When trigonal Li$_{2}$SrO$_{2}$ [P-3m1] is calculated with DFT-PBEsol, the volume is 11.9 Å³/atom.
When Mg2SiGeO6 [P1] is calculated with rigid-ion Morse (force field) (remark: doubtful: it relaxed to a cell whose proportions differ from the given one's by over 8%), the volume is 10.5 Å³/atom.
We ran DFT-PBEsol on rhombohedral ordered Hf$_{0.75}$Ti$_{0.25}$Fe$_{2}$ [R3m] (-1.5% biaxial strain parallel to (10-10)) (remark: doubtful) and found that its volume is 13.0 Å³/atom.
We ran PET-MAD-S 1.6 (machine-learned potential) on monoclinic ZrTa$_{2}$W$_{8}$ [C2/m] and found that its volume is 16.7 Å³/atom.
When rhombohedral Ti$_{2}$V$_{2}$C$_{3}$ [R3m] (+2% biaxial strain parallel to (0001)) is calculated with DFT-r2SCAN, the volume is 10.9 Å³/atom.
When hexagonal Hf$_{2}$ZrMo$_{3}$N$_{6}$ [P-62m] is calculated with DFT (LDA), the volume is 10.6 Å³/atom.
We ran DFT-HSE06 on orthorhombic BeCd$_{3}$TeS$_{3}$ [Amm2] (remark: doubtful: two programs disagree under PBEsol) and found that its volume is 24.6 Å³/atom.
We ran SCAN on cubic TaIr [Pm-3m] and found that its volume is 15.8 Å³/atom. When TaIr (Pmma) is measured, the volume is 15.47 Å³/atom (diffraction).
When CaMg2Ge2 [I4/mmm] is calculated with DFT-PBEsol, the volume is 21.9 Å³/atom.
We ran HSE06+D3(BJ) on triclinic C$_{8}$H$_{5}$ClN$_{4}$ [P-1] (under an applied pressure of 3 GPa) and found that its volume is 9.4 Å³/atom.
When rhombohedral V$_{2}$Hf$_{2}$C$_{3}$ [R3m] is calculated with MACE-MPA-0 (machine-learned potential), the volume is 11.9 Å³/atom.
We ran DFT-r2SCAN on hexagonal VPt$_{3}$ [P6$_{3}$/mmc] (in the ferromagnetic phase) and found that its volume is 14.7 Å³/atom. Experiment gives VPt3 (Pm-3m) a volume of 14.49 Å³/atom (diffraction).
When tetragonal PbZnS$_{2}$ [P4/mmm] is calculated with MACE-MPA-0 (machine-learned potential), the volume is 22.3 Å³/atom.
When triclinic C$_{31}$H$_{16}$Br$_{2}$N$_{9}$ [P-1] (under an applied pressure of 3 GPa) is calculated with PET-OMAD-S+D3(BJ) (machine-learned potential), the volume is 9.9 Å³/atom. Measurements on C31H16Br2N9 (P-1) at ambient pressure find a volume of 12.22 Å³/atom (293 K, diffraction).
When rhombohedral MoH$_{3}$F$_{3}$ [R3m] (under an applied pressure of 12 GPa) is calculated with r2SCAN+rVV10, the volume is 7.5 Å³/atom.
When monoclinic lithium chromium oxide [C2/m] (-1.5% biaxial strain parallel to (001)) is calculated with DFT-PBEsol, the volume is 8.3 Å³/atom. Experimentally, unstrained LiCrO2 (R-3m) has a volume of 8.76 Å³/atom (diffraction).